First-principles data

Compound & Space group & System & measured & Theory & Remark & Calculated bandgap [eV] \\
\hline
NaS (sodium sulfide) & Cmce, No. 64 & +2.25% shear strain between [100] and [010] & - & GLLB-SC & - & 3.74 \\
CoFe$_{3}$N$_{4}$ (cobalt iron nitride) & Amm2, No. 38 & - & - & r2SCAN meta-GGA & - & 0.00 \\
CrFCl$_{2}$ & Immm, No. 71 & -1% biaxial strain in the (001) plane & - & DD-r2SCANH & - & 4.33 \\
Ruddlesden-Popper Zn$_{2}$K$_{3}$F$_{7}$ & - & - & - & HSE06 hybrid DFT & - & 6.47 \\
Pt$_{2}$AuSn$_{4}$ intermetallic & R$\bar{3}$m, No. 166 & +2% biaxial strain in the (0001) plane & - & r2SCAN-L & - & 0.00 \\
ZrPtSe$_{3}$Te & Pm, No. 6 & +1.5% uniaxial strain along [001] & - & HSE06 hybrid DFT & doubtful & 0.29 \\
Ti$_{2}$SiMoC$_{4}$ & P3m1, No. 156 & - & - & v2-sregTM & - & 0.00 \\
Al$_{4}$B$_{3}$Sb$_{7}$ & Imm2, No. 44 & - & - & PBE0-1/3 & - & 1.97 \\
UIr & P21/c & +4.5% uniaxial strain along [010] & unstrained UIr (P21/c): band gap 0 eV (a metal, no gap) & HSE06 hybrid DFT & - & 0.00 \\
CsGeF$_{3}$ & R3c, No. 161 & - & - & r2SCAN meta-GGA & - & 4.73 \\
GaAlNSb & Cm & Cm order with 50% unlike pairs & - & HSE06 hybrid DFT & doubtful: a label or description may not fit the structure that was computed & 0.00 \\
Ba$_{4}$Zn$_{3}$Al intermetallic & Pmm2, No. 25 & - & - & DFT (PBEsol) & - & 0.00 \\
PbSb2S4 & R-3m & - & PbSb2S4 (zinkenite, orthorhombic): band gap 1.38 eV (77 K, photoconductivity spectra) & HSE06 hybrid DFT & - & 0.97 \\
PtCu8 & I4/mmm & - & - & DFT-LDA & - & 0.00 \\
Ti2SnSe6 & P-31m & at 2 GPa & - & HSE06+D3(BJ) & - & 0.00 \\
Al$_{2}$NP & Pmma, No. 51 & - & - & HSEsol & doubtful: the cells may differ in a second way, such as a distortion that only some of them made, so their differences needn't come from the stated change & 1.03 \\
BaAl$_{2}$Zr$_{2}$O$_{8}$ (barium aluminum zirconium oxide) & P$\bar{3}$, No. 147 & - & - & HSE06 hybrid DFT & - & 5.82 \\
HfZrNi$_{2}$Si$_{4}$ (hafnium zirconium nickel silicide) & P4mm, No. 99 & at 2 GPa & - & DFT (PBEsol) & - & 0.00 \\
SrIr$_{2}$O$_{6}$ (strontium iridium oxide) & P$\bar{3}$1m, No. 162 & +0.75% uniaxial strain along [0001] & - & HSE06 hybrid DFT & - & 0.00 \\
BaAl2Fe2O7 & P63/m & at 4.5 GPa & - & r2SCAN+SOC & - & 1.25 \\
In$_{4}$ZnP$_{4}$Se & R3m, No. 160 & +1.6% biaxial strain in the (0001) plane & - & DFT-LDA & - & 0.41 \\
Hf$_{3}$Mn$_{3}$Ru$_{4}$Ir$_{2}$ intermetallic & P4/mmm, No. 123 & - & - & HSEsol & - & 0.00 \\
Ta$_{4}$RhFe$_{3}$ intermetallic & P4/mmm, No. 123 & - & - & r2SCAN meta-GGA & - & 0.00 \\
anatase TiO$_{2}$ & - & -1.5% uniaxial strain along [100], other dimensions held & unstrained TiO2 (anatase, I41/amd): band gap 3.2 eV & GFN1-xTB (tight binding) & - & 1.70 \\